Calculations on cubic BaZrO3 (Pm-3m) (+3% biaxial strain in the (001) plane, other dimensions held) with AM05 (remark: doubtful) yield a harmonic mean of the directional hole effective masses of 1.259 m₀.

Calculations on Hg2ClI (I4mm) (+1% uniaxial strain along [110]) with SevenNet-0+D3(BJ) (machine-learned potential) yield a strain energy of 0.242 meV atom⁻¹ and an axial stress under uniaxial loading (tensile positive) of 0.242 GPa.

With PET-OMat-S (machine-learned potential), we obtain for ZnS (P4$_2$/mnm) a volume per atom of 21.2 Å³ per atom. Experiment gives ZnS (P63mc) a volume of 19.81 Å³/atom (diffraction).

With HSE06@PBE, we obtain for WCs$_4$SO$_6$ (P3) a computed electronic band gap of 3.53 eV.

With PBE+U, we obtain for NbCr$_3$Cu$_2$O$_8$ (P6$_3$mc) a computed E$_{CBM}$ − E$_{VBM}$ over the mesh k-points only (may exceed the true E$_g$, taken as 0 if below 0.1 eV) of 0.70 eV.

With GGA-PBEsol, we obtain for Ti$_2$ScKO$_6$ (Amm2) an electron effective mass of 5.29 m₀.

Calculations on LiBSiS$_4$ (I-4) with SevenNet-l3i5 (machine-learned potential) yield a C44 of 34.94 GPa, a Poisson's ratio (Voigt–Reuss–Hill average) of 0.256, a longitudinal wave velocity of the polycrystalline aggregate of 5.838 km/s, a polycrystalline transverse sound velocity of 3.342 km/s and a Debye temperature from elastic constants of 417.4 K.

With MACE-MPA-0 (machine-learned potential), we obtain for La2BiAlO6 (P4/mmm) a volume per atom of 14.2 Å³ per atom.

With GGA-PBEsol, we obtain for LiSb$_3$O$_8$ (P2$_1$/c) (under 6 GPa) an a of 5.583 Å, a unit-cell edge length b of 4.649 Å, a lattice parameter c of 10.25 Å, a density of 6.288 g/cm^3, a mean NN distance of 1.968 Å and a d$_{min}$(Li–first shell) of 1.972 Å. In the lab, LiSb3O8 (P21/c) shows a = 5.602 Å (powder, X-ray diffraction, on the paper's own axes).

With r²SCAN, we obtain for ordered ZnS$_{0.5}$Te$_{0.5}$ (R3m) (uniaxial strain ∥ [0001]: +0.75%) a strain energy of 0.338 meV atom⁻¹ and an axial stress under uniaxial loading (tensile positive) of 0.778 GPa.

With rVV10, we obtain for AlSb (P4/mmm) (keeping the GaSb lattice) a density of states within about 0.2 eV of the Fermi energy of 0.504 states/eV per atom.

Calculations on ordered LaCl$_{1.5}$I$_{1.5}$ (Amm2) (uniaxial strain ∥ [100]: -0.75%) with PBE+D3(BJ) yield a volume per atom of 31.3 Å³ per atom.

With GGA-PBEsol, we obtain for MoSnS$_4$ (Imma) an a of 6.545 Å, a unit-cell edge length b of 7.548 Å, a lattice parameter c of 10.61 Å, a density of 4.347 g/cm^3, a mean NN distance of 2.427 Å and a d$_{min}$(Mo–first shell) of 2.375 Å.

With GGA-PBEsol, we obtain for Co$_3$IrRu$_2$Ta$_2$ (C2/m) (biaxially strained by +1.5% in the (001) plane) a density of states within about 0.2 eV of the Fermi energy of 1.016 states/eV per atom, a strain energy of 10.92 meV atom⁻¹ and an average in-plane stress (tensile positive) of 8.659 GPa.

With DFT-LDA, we obtain for CrVO4-type PVO$_4$ (Cmcm) (ISPIN = 1) a density of states within about 0.4 eV of the Fermi energy of 0.759 states/eV per atom.

With GGA-PBEsol, we obtain for Ni$_2$Co$_3$Si$_{10}$ (Immm) a longest center-to-vertex distance in the Co coordination polyhedron of 2.303 Å.

With GGA-PBEsol, we obtain for Cr$_2$NiO$_4$ (Fd-3m) (uniaxial strain ∥ [001]: -0.75%) a net magnetization of 0.57 Bohr magnetons per atom. When unstrained Cr2NiO4 (spinel, Fd-3m) is measured, the saturation moment per atom is 0.043 μB.

Calculations on a sheet of ZrSn2S6 with GGA-PBE yield a mean NN distance of 2.578 Å, a distance between the outermost atomic planes of 2.971 Å, an a of 3.684 Å, a unit-cell edge length b of 19.30 Å and an average distance from the Zr site to its 6 nearest neighbors of 2.589 Å.

Calculations on rhombohedral Sb (R-3m) (+2.4% biaxial strain in the (0001) plane) with PET-OMat-S (machine-learned potential) yield a lowest zone-centre optic mode frequency (negative when imaginary) of 106.0 cm⁻¹.

Calculations on Y3InN4 (R-3m) (-1.6% uniaxial strain along [0001]) with DFT-LDA yield a strain energy of 3.253 meV atom⁻¹ and an axial stress under uniaxial loading (tensile positive) of -4.651 GPa.

With LDA+U, we obtain for CuH4CoO4 (P-1) a net magnetization of 0.40 Bohr magnetons per atom.

Calculations on SnBi$_2$PbO$_6$ (R32) (under 7.5 GPa) with PBE0@PBE yield a computed electronic band gap of 2.08 eV.

Calculations on LiMoPO5 (Pnma) with DFT-LDA yield a formation energy of -2.38 eV per atom.

Calculations on ordered GaP$_{0.2}$As$_{0.8}$ (R3m) with r²SCAN yield a formation energy of -0.46 eV per atom.